DFT results

Crystal  Symmetry  Functional  Remark  Result  observed
AlGa3Te4 (aluminum gallium telluride)  Pm-3m  PET-MAD-S 1.6 (machine-learned potential)  -  Voigt–Reuss–Hill shear modulus 31.89 GPa; VRH-averaged elastic modulus E 80.43 GPa; highest Γ-point phonon frequency of the simulation cell 158.1 cm-1; mixing energy relative to GaTe and AlTe in the Fm-3m structure -5.147 meV atom⁻¹; Hill-averaged Poisson ratio 0.261; polycrystalline P-wave velocity 3.987 km s⁻¹  -
MnCr2Se4 (manganese chromium selenide)  P-1  PET-OMat-S (machine-learned potential)  doubtful  Voigt–Reuss–Hill shear modulus 27.51 GPa; VRH-averaged elastic modulus E 70.56 GPa; Hill-averaged Poisson ratio 0.282; polycrystalline P-wave velocity 4.059 km s⁻¹; polycrystalline shear wave velocity 2.235 km s⁻¹; Debye temperature derived from elastic moduli 271.2 K  -
HfMn3P2 (hafnium manganese phosphide)  I4mm  MACE-MPA-0 (machine-learned potential)  -  Voigt–Reuss–Hill shear modulus 64.98 GPa; VRH-averaged elastic modulus E 169.8 GPa; C11 212.8 GPa; C12 129.1 GPa; C13 103.7 GPa; C33 218.0 GPa  -
HfCo2B2  I4/mmm  PET-OMat-S (machine-learned potential)  -  Voigt–Reuss–Hill shear modulus 159.1 GPa; VRH-averaged elastic modulus E 392.7 GPa; C11 404.0 GPa; C12 160.1 GPa; C13 171.1 GPa; C33 405.2 GPa  -
Mg6Se2TeS3  P1  r²SCAN  -  Voigt–Reuss–Hill shear modulus 18.51 GPa; VRH-averaged elastic modulus E 49.59 GPa; Hill-averaged Poisson ratio 0.340; polycrystalline P-wave velocity 5.159 km s⁻¹; polycrystalline shear wave velocity 2.542 km s⁻¹  -
LaCuP  P63/mmc  SevenNet-0 (machine-learned potential)  -  Voigt–Reuss–Hill shear modulus 23.24 GPa; VRH-averaged elastic modulus E 63.74 GPa; C11 119.5 GPa; C12 69.63 GPa; C13 64.08 GPa; C33 110.1 GPa  -
BeZnSi2As4  I-42m  PET-OMAD-S (machine-learned potential)  -  Voigt–Reuss–Hill shear modulus 46.11 GPa; VRH-averaged elastic modulus E 114.7 GPa; C11 116.7 GPa; C12 53.17 GPa; C13 54.18 GPa; C33 115.1 GPa  -
M'-type LuTaO4  -  PET-OMAD-S (machine-learned potential)  -  Voigt–Reuss–Hill shear modulus 54.35 GPa; VRH-averaged elastic modulus E 142.1 GPa; energy relative to the C2/c phase -22.45 meV atom⁻¹; Hill-averaged Poisson ratio 0.307; polycrystalline P-wave velocity 4.573 km s⁻¹; polycrystalline shear wave velocity 2.414 km s⁻¹  -
galena (PbS)  Fm-3m  PET-OMAD-S (machine-learned potential)  -  Voigt–Reuss–Hill shear modulus 25.23 GPa; VRH-averaged elastic modulus E 65.36 GPa; C11 136.2 GPa; C12 11.69 GPa; C44 12.34 GPa; Hill-averaged Poisson ratio 0.295  shear modulus = 31.9 GPa (galena, 298 K, Voigt-Reuss-Hill average), Young's modulus = 83.3 GPa (galena, isotropic mean value for mineral), C11 = 127 GPa (rock salt, 300 K), C12 = 29.8 GPa (cubic), C44 = 23 GPa (300 K), Poisson's ratio = 0.28 (galena, isotropic mean value for mineral)
Ga4AlAs5 (gallium aluminum arsenide)  I-4m2  GFN1-xTB (tight binding)  -  Voigt–Reuss–Hill shear modulus 28.55 GPa; VRH-averaged elastic modulus E 73.13 GPa; Hill-averaged Poisson ratio 0.281; hardness (Vickers, empirical estimate) 4.311 GPa; polycrystalline P-wave velocity 4.418 km s⁻¹; polycrystalline shear wave velocity 2.439 km s⁻¹  -
intermetallic ZrMnAu4  C2/m  SevenNet-l3i5 (machine-learned potential)  -  Voigt–Reuss–Hill shear modulus 22.42 GPa; VRH-averaged elastic modulus E 63.42 GPa; Hill-averaged Poisson ratio 0.414; polycrystalline P-wave velocity 3.307 km s⁻¹; polycrystalline shear wave velocity 1.264 km s⁻¹; Debye temperature derived from elastic moduli 161.6 K  -
Al3GaPAsSb2  Amm2  SevenNet-0 (machine-learned potential)  -  Voigt–Reuss–Hill shear modulus 20.63 GPa; VRH-averaged elastic modulus E 55.03 GPa; highest Γ-point phonon frequency of the simulation cell 352.2 cm-1; mixing energy relative to Ga4PAsSb2 and Al4PAsSb2 in the Amm2 structure -2.038 meV atom⁻¹; Hill-averaged Poisson ratio 0.334; hardness (Vickers, empirical estimate) 3.115 GPa  -
Fe3PbSb2 (iron lead antimonide)  P-6m2  MACE-MPA-0 (machine-learned potential)  -  Voigt–Reuss–Hill shear modulus 32.26 GPa; VRH-averaged elastic modulus E 84.01 GPa; C11 141.7 GPa; C12 71.75 GPa; C13 34.64 GPa; C33 96.36 GPa  -
FrLuO2  P63/mmc  PET-MAD-S 1.6 (machine-learned potential)  -  Voigt–Reuss–Hill shear modulus 44.86 GPa; VRH-averaged elastic modulus E 117.2 GPa; C11 194.7 GPa; C12 67.25 GPa; C13 40.05 GPa; C33 225.1 GPa  -
ZnGa2GeO6  P-3m1  rVV10  -  Voigt–Reuss–Hill shear modulus 41.80 GPa; VRH-averaged elastic modulus E 107.4 GPa; C11 230.4 GPa; C12 104.1 GPa; C13 41.00 GPa; C33 71.56 GPa  -
AgMgInS3 (silver magnesium indium sulfide)  Cm  PET-OMat-S (machine-learned potential)  -  Voigt–Reuss–Hill shear modulus 15.88 GPa; VRH-averaged elastic modulus E 43.20 GPa; Hill-averaged Poisson ratio 0.360; polycrystalline P-wave velocity 4.327 km s⁻¹; polycrystalline shear wave velocity 2.025 km s⁻¹; Debye temperature derived from elastic moduli 233.6 K  -
CaLaAgTe3  P21/m  PET-OMat-S (machine-learned potential)  -  Voigt–Reuss–Hill shear modulus 18.60 GPa; VRH-averaged elastic modulus E 47.53 GPa; Hill-averaged Poisson ratio 0.278; polycrystalline P-wave velocity 3.229 km s⁻¹; polycrystalline shear wave velocity 1.791 km s⁻¹; Debye temperature derived from elastic moduli 187.2 K  -
In3AlP2Sb2  Cm  PET-OMAD-S (machine-learned potential)  -  Voigt–Reuss–Hill shear modulus 24.23 GPa; VRH-averaged elastic modulus E 63.23 GPa; Hill-averaged Poisson ratio 0.305; hardness (Vickers, empirical estimate) 3.659 GPa; polycrystalline P-wave velocity 4.160 km s⁻¹; polycrystalline shear wave velocity 2.204 km s⁻¹  -
intermetallic BaSrAg4  Immm  PET-OMat-S (machine-learned potential)  -  Voigt–Reuss–Hill shear modulus 13.85 GPa; VRH-averaged elastic modulus E 36.42 GPa; Hill-averaged Poisson ratio 0.315; polycrystalline P-wave velocity 2.865 km s⁻¹; polycrystalline shear wave velocity 1.490 km s⁻¹; Debye temperature derived from elastic moduli 161.4 K  -
MgCu4Zn2Ga  P4/mmm  MACE-MPA-0 (machine-learned potential)  -  Voigt–Reuss–Hill shear modulus 25.94 GPa; VRH-averaged elastic modulus E 71.32 GPa; C11 163.6 GPa; C12 30.13 GPa; C13 93.29 GPa; C33 95.56 GPa  -
Cd3Be3S2Se4  P3m1  PET-OMat-S (machine-learned potential)  -  Voigt–Reuss–Hill shear modulus 23.25 GPa; VRH-averaged elastic modulus E 61.34 GPa; C11 76.94 GPa; C12 39.83 GPa; C13 37.53 GPa; C33 139.4 GPa  -
InGaV2O8  C2/m  PET-OMAD-S (machine-learned potential)  -  Voigt–Reuss–Hill shear modulus 48.81 GPa; VRH-averaged elastic modulus E 123.8 GPa; highest Γ-point phonon frequency of the simulation cell 933.1 cm-1; mixing energy relative to InVO4 and GaVO4 in the Cmcm structure 0.852 meV atom⁻¹; Hill-averaged Poisson ratio 0.268; polycrystalline P-wave velocity 5.803 km s⁻¹  -
Zr2SeS  Imma  PET-OMAD-S (machine-learned potential)  -  Voigt–Reuss–Hill shear modulus 45.72 GPa; VRH-averaged elastic modulus E 119.1 GPa; highest Γ-point phonon frequency of the simulation cell 291.2 cm-1; mixing energy relative to ZrS and ZrSe in the P4/nmm structure 24.42 meV atom⁻¹; Hill-averaged Poisson ratio 0.302; polycrystalline P-wave velocity 4.943 km s⁻¹  -
intermetallic Mg2Zr2Ga  I4/mmm  MACE-MPA-0 (machine-learned potential)  -  Voigt–Reuss–Hill shear modulus 35.36 GPa; VRH-averaged elastic modulus E 90.02 GPa; C11 115.6 GPa; C12 44.71 GPa; C13 50.30 GPa; C33 80.06 GPa  -